First-principles data

K2Ti4O9 [C2/m, monoclinic], +2.4% uniaxial strain along [010] / HSE06 / lattice parameter a: 18.43 angstrom / cell parameter along the b axis: 3.855 angstrom / lattice constant c: 11.93 angstrom / ρ: 3.397 g/cm^3 / mean distance to the closest neighbouring atom: 1.945 angstrom / shortest K nearest-neighbour distance: 2.706 angstrom; vs experiment: K2Ti4O9 (C2/m): a = 18.25, b = 3.79, c = 12.01 Å (on the paper's own axes)
W2Ru5Cu [Amm2] / MACE-MPA-0 (machine-learned potential) (remark: without LO-TO splitting) / top zone-centre optical mode: 219 cm⁻¹
WTeO6 [P3, trigonal] / r2SCAN / ρ: 6.966 g/cm^3 / mean distance to the closest neighbouring atom: 1.902 angstrom / lattice parameter a: 5.064 angstrom / lattice constant c: 13.12 angstrom
YAg2Ga2 [I4/mmm] / PET-OMAD-S (machine-learned potential) / Voigt–Reuss–Hill shear modulus: 30.12 GPa / isotropic Young's modulus in the Voigt–Reuss–Hill (VRH) scheme: 81.39 GPa / second-order elastic constant C11: 106.9 GPa / second-order elastic constant C12: 82.11 GPa / second-order elastic constant C13: 77.77 GPa / second-order elastic constant C33: 134.7 GPa
NbTiPt2S8 [C2/m, monoclinic] / HSE12 / near-Fermi-level density of states (DOS, window half-width ≈ 0.4 eV): 0.186 states/eV per atom
V5Nb3 [P4/mmm, tetragonal], on the lattice of V5Mo3 / TPSS / near-Fermi-level density of states (DOS, window half-width ≈ 0.2 eV): 1.520 states/eV per atom
MnF3 [C2/c, monoclinic], spins up-up-down-down / HSE06 / calculated band gap: 1.5 eV
RbAlS2 [P42/m, tetragonal] / PBEsol / ν (Hill average): 0.286 / polycrystalline P-wave velocity: 2.879 km s⁻¹ / transverse elastic wave velocity in the polycrystal: 1.576 km s⁻¹ / elastic Debye temperature θD: 157.1 K